crystal; space group; system; method; remark; result; experimental value
MgSb2O6; P42/mnm; temperature: 300, grain: 50, mass of: Sb, mass: 209.0; Boltzmann equation in r2SCAN, with Sb's mass set to 209; -; "coherence fraction κC/(κP + κC) at 300 K from r2SCAN BTE calculations with one element's mass modified 0.95 %; four-phonon contribution to the total scattering rate of heat-carrying phonons at 300 K with one element's mass modified (BTE, r2SCAN) 2.5 %; phonon MFP at 50% κL accumulation at 300 K from the r2SCAN BTE with the atomic mass of one element modified 142.7 nm; r2SCAN phonon thermal conductivity in the a direction at 300 K from Boltzmann transport theory with one element's mass artificially altered 27.15 W/mK; r2SCAN lattice thermal conductivity κ_lat in the b direction at 300 K from the Boltzmann transport equation with one element's mass altered 27.15 W/mK; κph ∥ c (300 K, phonon BTE, DFT-r2SCAN, modified mass for one element) 30.93 W/mK"; -
ZrAuGa; P-6m2; -; r2SCAN, for the best-conducting or the mean polarisation; above a zero of ε1 at 0.43 eV that is too damped to count; lowest plasmon energy ħω_p (highest-conductivity or averaged polarization) 14.01 eV; -
schafarzikite-type MgSb₂O₄; -; -; DFT (r2SCAN); -; maximum directional lattice thermal conductivity at 300 K from the Boltzmann transport equation with r2SCAN 6.28 W/mK; -
tetragonal Y₂GeS; I4₁/amd; -; DFT (r2SCAN); -; "fraction of the positive contribution to thermal expansion canceled by modes with negative Grüneisen parameters at 300 K (r2SCAN) 0.00 %; mean linear thermal expansion coefficient at 300 K within the full quasi-harmonic approximation (r2SCAN) 11.4 ×10⁻⁶ K⁻¹; adiabatic-to-isothermal elastic relaxation strength at 300 K with the r2SCAN meta-GGA 14.83 parts per thousand"; -
CrTaO4; C2/m; -; r2SCAN+U; -; K0 189 GPa; CrTaO4 (alloy, P42/mnm): bulk modulus = 181 GPa
alpha-gallium arsenate; P3₁21; -; DFT (r2SCAN); -; maximum directional lattice thermal conductivity at 300 K from the Boltzmann transport equation with r2SCAN 5.79 W/mK; -
orthorhombic KBa₄O₅; Immm; -; r2SCAN+rVV10; -; K0 63 GPa; -
MgZnNi3O8; R3m; -; r2SCAN+U; -; "D_calc 4.86 g/cm³; signed distance to the hull of all other phases (positive above) 157 meV atom⁻¹"; -